Calculated properties

- PtAgCuAl (Pmmm): EAM (force field) (remark: doubtful: it relaxed to a cell whose proportions differ from the given one's by over 8%) volume per atom 14.6 Å³/atom
- cubic GaAs, ε_[111] = -4.5%, uniaxial: PBE+D3(BJ) volume per atom 22.8 Å³/atom [lab value: unstrained GaAs (F-43m): volume = 22.59 Å³/atom (diffraction)]
- Ba2ZrTiO6 (P4/mmm), at 5 GPa: PBE volume per atom 13.8 Å³/atom
- In5Bi3 (I4/mcm, no. 140): PET-OMat-S (machine-learned potential) volume per atom 29.9 Å³/atom
- CsGaS2-mC16: RPBE volume per atom 36.4 Å³/atom [lab value: volume = 30.83 Å³/atom (diffraction)]
- CdZnS2 (F-43m, no. 216): PBE volume per atom 22.9 Å³/atom
- WZ InP, ε_[0001] = +3.6%, uniaxial: PBEsol volume per atom 25.9 Å³/atom [lab value: unstrained InP (F-43m): volume = 25.03 Å³/atom (diffraction)]
- RuCuAl12 (Amm2, no. 38), at a pressure of 10 GPa: PBE volume per atom 14.6 Å³/atom
- Na4PNF2 (P3m1), at 3 GPa: SevenNet-l3i5 (machine-learned potential) volume per atom 15.1 Å³/atom
- Pb3HfNb2O9 (Cmmm), +1% biaxial strain in the (001) plane: PBEsol volume per atom 13.6 Å³/atom
- CrO3 (Ama2, no. 40), ε_[001] = -0.75%, uniaxial: LDA volume per atom 13.1 Å³/atom [lab value: unstrained CrO3 (Ama2): volume = 14.71 Å³/atom (diffraction)]
- Zn3S2Se (P3m1): PBE+D3(BJ) volume per atom 20.5 Å³/atom
- trigonal Se: RPBE+D3 volume per atom 28.2 Å³/atom [lab value: volume = 26.10 Å³/atom (diffraction)]
- InSbSTe2 (R3m, no. 160): PET-OMat-S (machine-learned potential) volume per atom 29.6 Å³/atom
- Sr2BiTaO6 (P4/mmm, no. 123): r2SCAN volume per atom 15.2 Å³/atom
- PbSnSeTe (P4/mmm, no. 123), ε_[100] = +3%, uniaxial: r2SCAN volume per atom 31.4 Å³/atom
- BiTe3 (R3m): MACE-MPA-0 (machine-learned potential) volume per atom 33.5 Å³/atom
- GeSiO4 (Fmmm, no. 69): r2SCAN volume per atom 19.3 Å³/atom
- V2Mn2Co11Ge5 (R-3m, no. 166): PBE volume per atom 11.8 Å³/atom
- sulvanite-type Cu3TaSe4 (P-43m, no. 215): PET-OMat-S (machine-learned potential) volume per atom 23.3 Å³/atom
- spinel CdIn2O4, ε_biax = -3% in the (110) plane: RPBE volume per atom 14.6 Å³/atom [lab value: unstrained CdIn2O4 (Fd-3m): volume = 13.75 Å³/atom (diffraction)]
- TaW4 (R-3m): PBE volume per atom 16.4 Å³/atom
- MoSTe (R3m), -2.4% biaxial strain in the (0001) plane: optB88-vdW volume per atom 21.4 Å³/atom
- SiAsCl (Ima2, no. 46), at a pressure of 1 GPa: PBE+D3(BJ) volume per atom 24.9 Å³/atom